BeCd2ZnAs8 (100) [C222] by r2SCAN+rVV10 → E_surf 0.5 J/m^2
MnFe (210) [Pm-3m] by r²SCAN → E_surf 2.2 J/m^2
Mn2Ge [P6_3/mmc] by r²SCAN → volume per atom 14 A^3/atom
Sr2PH [P2_1/c] by DD-RSH-CAM with spin-orbit coupling → calculated electronic band gap 2.7 eV
Sb5Te4 [P-3m1] by vdW-DF-cx → magnetic moment 0.0 μB per atom
NaSiB6 [Cmcm] by HSE06 → calculated minimum vertical gap between the valence and conduction bands 3.04 eV
Cs2(NO3)(N3) [P2_1] by HSE06 → calculated minimum vertical gap between the valence and conduction bands 3.85 eV, calculated band gap with SOC 3.75 eV
FeCo2Be [Fm-3m] by r²SCAN → E_f -0.1 eV/atom
Te4S [P3_221], temperature: 300, bands: hse06, carriers: electrons, doping: 19 by AMSET without the carriers' screening of phonons (r2SCAN's bands fitted to HSE06's, with spin-orbit coupling) → electron mobility at room temperature (AMSET) 207 cm² V⁻¹ s⁻¹, AMSET electron mobility along the second-best axis at room temperature 172 cm² V⁻¹ s⁻¹, ratio of POP to total scattering rate for electrons in the pristine crystal at room temperature 82 %, Fröhlich scattering rate for electrons in the pristine material at room temperature 19.3 per ps, μ_e (n = 10¹⁹ cm⁻³, 300 K, AMSET) 156 cm² V⁻¹ s⁻¹, electrical conductivity at an electron concentration of 10¹⁹ cm⁻³ and 300 K (AMSET) 250 S/cm
La4Sb3 [I4/mmm] by a learned potential, on a structure that the potential relaxed and DFT didn't → volume of the MLFF-optimized structure without DFT optimization 33.29 A^3/atom, energy of formation ΔE_f from a machine-learned interatomic potential at the geometry optimized with that potential rather than DFT -1.252 eV/atom, MLIP energy above competing phases (MLIP-relaxed structure, no DFT relaxation) 35 meV per atom [lab value: La4Sb3 (I-43d): volume = 31.89 Å³/atom (diffraction), formation enthalpy = -832.1 kJ/mol (300 K, direct-reaction isoperibol calorimetry)]
beta-SnS by HSE06 with spin-orbit coupling → difference between the direct and fundamental band gaps (HSE06+SOC) 0.52 eV, HSE06 band gap reduction due to spin-orbit coupling 0.02 eV
TaTe [Pnma] by r²SCAN → magnetic moment 0.0 μB per atom
PaRuSiP7 [P-3] by HSE06 → calculated minimum vertical gap between the valence and conduction bands 1.04 eV
Ge2SiTe3 [P3m1] by r2SCAN+rVV10 → E_f 0.1 eV/atom
KMn3 [P6_3/mmc] by r²SCAN → magnetic moment 0.0 μB per atom
MgZnSi2P4 [C2] by r2SCAN+rVV10 → E_f -0.4 eV/atom
high-temperature tetragonal NbO(PO4) by HSE06 → volume per atom 12 A^3/atom [lab value: NbO(PO4) (P4/n): volume = 11.97 Å³/atom (298 K, diffraction)]
Li3NbO4 [Pmn21] by r²SCAN → magnetic moment 0.0 μB per atom
ZrNb2C3 [C2/m] by r²SCAN → E_f -0.8 eV/atom
Hf3TeSe2 [P-62m] by r2SCAN+rVV10 → E_f -1.2 eV/atom
anatase TiO2 by HSE06+D3 → volume per atom 11 A^3/atom [lab value: volume = 11.35 Å³/atom (298 K, diffraction)]
Mg2CrTi2O8 [P21/c] by r2SCAN+U (remark: the magnetic order is undecided) → magnetic moment 0.2 μB per atom
YTc3Si2 [Cmcm], spin-orbit: if heavy by r²SCAN → logarithmic moment ω_log of the Eliashberg spectral function at the r2SCAN level, after any spin-orbit correction 18.0 meV, intrinsic London penetration depth from r²SCAN, with any correction for spin-orbit coupling 66 nm, clean-limit coherence length (r2SCAN, with any SOC correction) 151 nm, relative spread of the superconducting gap over the Fermi surface (r2SCAN, with any SOC correction) 118 %, λ × mean-squared phonon energy from r2SCAN (SOC correction included, if any) 276 meV², thermodynamic critical magnetic field at 0 K 26 mT
AgIn2 [Fm-3m] by r²SCAN → E_f -0.1 eV/atom